Computed values

SrCaH2F2 in P21/m by optB86b-vdW -> density 3.34 g/cm³, energy above competing phases 43 meV/atom
Y3CI4 in C2/m by r2SCAN+rVV10 -> volume 30.4 Å³/atom
ThCoP in I41md by DFT-PBE -> volume 18.1 Å³/atom
V3BN in Cmcm by DFT-r2SCAN -> magnetic moment 0.00 μB/atom
SrLa2GeSe2 in I4mm by r2SCAN+rVV10 -> density 5.55 g/cm³, energy above competing phases 48 meV/atom, cohesive energy 5.19 eV/atom, states at Fermi level 0.20 per eV per atom
Na4SiO4 in P-1 by DFT-r2SCAN -> electronic permittivity 2.39, lowest optical vibration 85 cm⁻¹, highest vibration at Γ, with the longitudinal shift 976 cm⁻¹, polar coupling factor 1/ε∞ − 1/ε0 0.258
Cs2LiVO4 in Cmc21 by DFT-r2SCAN -> calculated least direct gap 4.46 eV
CsAc2CuSeS3 in Cmcm by DFT-HSE06 -> calculated least direct gap 2.17 eV
Na2PoTe in Cmcm by r2SCAN+rVV10 -> calculated least direct gap 1.28 eV
WC-type MoC by r2SCANh -> formation energy -0.16 eV/atom [experiment: formation enthalpy = -8.4 kJ/mol (simple hexagonal, 298 K)]
PdSiS in Pca21 by r2SCAN, of the electrons alone, at long wavelengths -> birefringence 0.183, refractive index 4.147
UFe3B2 in P6/mmm by DFT-r2SCAN -> density 10.87 g/cm³, energy above competing phases 60 meV/atom, cohesive energy 5.55 eV/atom, states at Fermi level 0.63 per eV per atom
LiBiSe2 in Fdd2 by DFT-HSE06 -> calculated band gap 0.91 eV
TaH3As2O9 in C2 by r2SCAN, static, by perturbation theory -> powder's static d 3.27 pm/V, static d for like polarisations in the best direction 6.46 pm/V
CuBeP in F-43m by LAK -> density 4.44 g/cm³
Rb2AgBi in Cmcm by DFT-r2SCAN -> magnetic moment 0.00 μB/atom
Hg2Sn3S8 in R-3m by r2SCAN, of the electrons alone, at long wavelengths -> birefringence 0.468, refractive index 2.793
Sr3Au2O4Cl2 in I4/mmm by optB86b-vdW -> density 6.70 g/cm³, energy above competing phases 120 meV/atom, states at Fermi level 0.10 per eV per atom
Cs4MoO5 in C2 by DD-r2SCANH with spin-orbit coupling -> excess of the least direct gap over the band gap by DD-r2SCANH 0.12 eV
SrCa8P in P-3m1 by DFT-r2SCAN -> largest atomic moment 0.07 μB, magnetisation 0.03 T, size of the spin polarisation at Fermi level 19 %
BaSr2Ti2O7 in I4/mmm by DFT-r2SCAN (remark: without LO-TO splitting) -> highest zone-center phonon 639 cm-1
FrBaP in P4/nmm by r2SCAN+rVV10 -> volume 42.4 Å³/atom
CaSnN2 in P63/mmc by DFT-r2SCAN -> hole mass in the heaviest direction 4.75 mₑ, holes' distance to the next band at their edge 0.30 eV, electrons' least distance to the next band, among the states near their edge 1.57 eV, holes' least distance to the next band, among the states near their edge 0.17 eV
Ca2Pd in Fm-3m by DFT-PBE -> magnetic moment 0.00 μB/atom
δ′-NbN by DFT-r2SCAN -> phonon-limited resistivity at 300 K along the best direction 15.24 μΩ cm, ratio of the highest to the lowest resistivity by direction 1.28, phonon-limited resistivity at 77 K by Ziman's formula in r2SCAN 1.25 μΩ cm, rise of the phonon-limited resistivity with temperature at 300 K in r2SCAN 0.46 % per K, Drude lifetime of the electrons at 300 K in r2SCAN 28.6 fs, plasma energy in r2SCAN 3.10 eV [experiment: NbN (Fm-3m): plasma energy = 8.89 eV (film, Drude-Lorentz fit to a published dielectric function)]
BaCaPBr in R3m by r2SCAN+rVV10 -> density 3.79 g/cm³, energy above competing phases 32 meV/atom, cohesive energy 4.17 eV/atom
Pb2Ru(CN)6 in P-3 by r2SCAN+rVV10 -> density 4.51 g/cm³, energy above competing phases 162 meV/atom, cohesive energy 5.72 eV/atom
GaBr3Cl6 in R32 by rev-vdW-DF2 -> formation energy -0.46 eV/atom
LaRh6Si4 in P-6m2 by anisotropic Eliashberg theory in PBEsol -> superconducting temperature by anisotropic Eliashberg theory 0.0 K
Cs2YCuBr6 in Cm by DFT-r2SCAN -> magnetic moment 0.00 μB/atom
NaScTe2 in R-3m by derived from perturbation theory for the dielectric response (r2SCAN) -> largest principal refractive index 3.01, largest principal Born charge of Sc 4.52 e
LiNbO3-type FeInO3 by r2SCAN+U -> formation energy -1.79 eV/atom